First-principles data

compound & space group & system & functional & remark & calculated band gap [eV] & experiment \\
\hline
WMoSe$_{4}$ & - & freestanding sheet, biaxially strained in plane by +3% & DFT (LDA) & - & 1.3 & - \\
beta-Ge3N4 & P63/m & - & DFT (PBEsol) & - & 2.1 & - \\
Sn$_{2}$CdSeTe$_{2}$ & P3m1 & - & DFT (r2SCAN) & - & 0.0 & - \\
Pb$_{2}$SO$_{5}$ & C2/m & - & PW91 & - & 3.2 & - \\
WSSe & P$\bar{3}$m1 & +1.2% [1$\bar{1}$00] uniaxial strain & r2SCAN+rVV10 & - & 0.8 & WSSe (P3m1): optical gap 1.9 eV (film, 1 layer, 0 K, photoluminescence) \\
Ti2N2O & Cmc21 & +2% uniaxial strain along [100] & GLLB-SC & - & 3.8 & - \\
HfSiO4 & F-43m & +2% biaxial strain in the (001) plane, other dimensions held & GW (G0W0 from LDA) & - & 7.2 & unstrained HfSiO4 (amorphous): band gap 6.0 eV \\
GeBi4Te7 & P-3m1 & - & hybrid DFT (HSE06) & - & 0.7 & band gap 0.21 eV (powder, temperature dependence of resistivity in the intrinsic region) \\
Li$_{2}$TaNbO$_{6}$ & R$\bar{3}$ & +2% (0001) biaxial strain, out-of-plane dimension fixed & PBE0@PBE & - & 5.4 & - \\
hexagonal La2O2S & P-3m1 & - & GW (G0W0 from PBE) & - & 4.6 & - \\
rutile germanium oxide & P4$_{2}$/mnm & under 5 GPa & r2SCANh & - & 3.6 & GeO2 (rutile, P42/mnm) at ambient pressure: band gap 4.68 eV (10 K, optical absorption) \\
LiAuI4 & P21/c & +1.5% biaxial strain in the (001) plane & HSE06@PBE & - & 0.9 & - \\
tantalum(V) oxide & Pmmn & - & DFT (LDA) & - & 2.0 & Ta2O5 (Amm2): band gap 4.0 eV (powder, diffuse reflectance) \\
Ga4PAs3 & P3m1 & - & TASK & - & 1.5 & Ga4PAs3 (alloy, F-43m): band gap 1.72 eV (film, photoluminescence) \\
TiPtSSe$_{3}$ & P3m1 & - & r2SCAN+D3(BJ) & - & 0.0 & - \\
hafnium disulphide & - & freestanding sheet, lattice fixed to that of PtS$_{2}$ & DFT (PBEsol) & - & 0.9 & - \\
MgHgS$_{2}$ & R3m & -3.6% (0001) biaxial strain, out-of-plane dimension fixed & HSE06@PBE & - & 1.9 & - \\
Ge3Si5 & Cmm2 & -1.6% uniaxial strain along [010] & GW (G0W0 from PBEsol) & - & 0.6 & - \\
Ta$_{3}$VO$_{10}$ & Pm & - & HSEsol & - & 2.9 & - \\
Ga$_{3}$V$_{3}$N$_{8}$ & P$\bar{6}$ & biaxially strained by +1% in the (0001) plane & DFT (PBE) & doubtful: so small a gap may close between the k-points & 0.0 & - \\
GeBi2Te4 & I-4m2 & - & hybrid DFT (HSE06) & doubtful: the step to a band edge, which was taken from another method's bands, may not hold here & 0.0 & GeBi2Te4 (R-3m): band gap 0.2 eV (0 K) \\
TaSbO5 & I4mm & - & RPBE & - & 1.9 & - \\
Ti$_{2}$V$_{2}$Mn$_{2}$FeCo & P4mm & +2% [001] uniaxial strain & AM05 & - & 0.0 & - \\
stannic oxide & P$\bar{3}$m1 & - & PBEsol+SOC & - & 1.7 & SnO2 (P42/mnm): band gap 3.5 eV (n-type electrode) \\
WMoP2Cl2 & P-6m2, hexagonal & - & DFT (PBEsol) & - & 0.0 & - \\
Cu2CdTiTe4 & I-42m & +1% uniaxial strain along [110] & WC & - & 0.2 & - \\
MgSn$_{5}$O$_{6}$ & P4mm & - & HSE06@PBE & - & 1.0 & - \\
Li$_{2}$MnCoAs$_{2}$ & P$\bar{4}$m2 & biaxially strained by -1.2% in the (001) plane & DFT (PBE) & doubtful & 0.0 & - \\
InGa$_{3}$P$_{3}$Sb & Pmm2 & +2.4% [100] uniaxial strain, lateral dimensions fixed & optB88-vdW & - & 0.0 & - \\
CdZnSe$_{2}$ & P3m1 & - & LAK & - & 1.7 & CdZnSe2 (alloy, F-43m): band gap 2.1 eV (experimental value quoted from Adachi's 2009 compilation) \\
layered LiTiO2 & R-3m & +1.6% uniaxial strain along [1-100] & DFT (PBEsol) & - & 0.0 & - \\
LiBiBr4 & C2/m & - & GW (G0W0 from PBE) & - & 3.6 & - \\